Calculated properties

Within SCAN, TaTiO₄ (Pmmm) (remark: doubtful: it includes the strain energy of another functional's geometry) is found to have a formation energy of -3.11 eV/atom.
Lu₂HfSiO₇ (Cm) was studied in DFT (PBEsol), where its formation energy equals -3.32 eV/atom.
Within PET-OMAD-S (machine-learned potential), Y₃In₂AlN₆ (P4mm) is found to have a formation energy of -1.00 eV/atom.
Within MACE-MPA-0 (machine-learned potential), Ge₂PbC₃ (P3m1) (remark: doubtful: it includes the strain energy of another functional's geometry) is found to have a formation energy of 0.89 eV/atom.
Within DFT (PBEsol), SiPb (I4̄m2) is found to have a formation energy of 0.50 eV/atom.
Ba₂FeNbO₆ (barium iron niobate) (P4/mmm) was studied in PW91 (remark: doubtful: it includes the strain energy of another functional's geometry), where its formation energy equals -2.76 eV/atom.
Within r2SCAN meta-GGA, HfZrTi₂Se₈ (Pmm2) is found to have a formation energy of -1.29 eV/atom.
Within PET-OMAD-S (machine-learned potential), In₄AlSb₅ (R3m) is found to have a formation energy of -0.07 eV/atom.
GeBi₂Te₄ (I4̄m2) was studied in DFT-LDA, where its formation energy equals 0.00 eV/atom. When GeBi2Te4 (R-3m) is measured, the formation enthalpy is -114 kJ/mol.
Within r2SCAN meta-GGA, CaIn₂ZrO₆ (R32) is found to have a formation energy of -2.49 eV/atom.
Within DFT-LDA, Ga4PAs3 (Cm) (remark: doubtful: it includes the strain energy of another functional's geometry) is found to have a formation energy of -0.32 eV/atom.
Within SevenNet-l3i5 (machine-learned potential), CdZnSi₂O₆ (R3) is found to have a formation energy of -2.04 eV/atom.
SiC (silicon carbide) (C2/c) was studied in DFT-LDA (remark: doubtful: the cells may differ in a second way, such as a distortion that only some of them made, so their differences needn't come from the stated change), where its formation energy equals 0.56 eV/atom. As measured, SiC (F-43m) has a formation enthalpy of -73.1 kJ/mol (give or take 0.033, at 298 K).
Within DFT-LDA, NbIrCo₂ (P4/mmm) is found to have a formation energy of -0.40 eV/atom.
Bi₃TiAl₂O₉ (P4/mmm) was studied in DFT (PBEsol), where its formation energy equals -2.14 eV/atom.
Mn₃Fe₃Sn₂N₂ (P4̄m2) was studied in TPSS (remark: doubtful: it includes the strain energy of another functional's geometry), where its formation energy equals -0.12 eV/atom.
Within DFT (PBE), CdMgTe₂ (P3m1) is found to have a formation energy of -0.66 eV/atom.
CdMg₃O₄ (P3m1) was studied in MACE-MPA-0 (machine-learned potential), where its formation energy equals -2.33 eV/atom.
TaOBr₃ (tantalum oxytribromide) (C2/m) was studied in r2SCAN meta-GGA (remark: doubtful: it includes the strain energy of another functional's geometry), where its formation energy equals -1.76 eV/atom.
Within SevenNet-l3i5 (machine-learned potential), Ir₂Si₃ (P3̄m1) is found to have a formation energy of -0.49 eV/atom.
Within DFT (PBE), Sr₂NbAgO₆ (Fm3̄m) is found to have a formation energy of -2.10 eV/atom.
Within SCAN, InI (indium(I) iodide) (F4̄3m) is found to have a formation energy of -0.44 eV/atom. As measured, InI (Cmcm) has a formation enthalpy of -27.8 kcal/mol, or -0.603 eV/atom (298 K).
Within DFT (PBEsol), Ta₂V₂CN₃ (C2/m) is found to have a formation energy of -1.07 eV/atom.
Within PET-OMat-S (machine-learned potential), MgZn2-type TiZn₂ is found to have a formation energy of -0.20 eV/atom.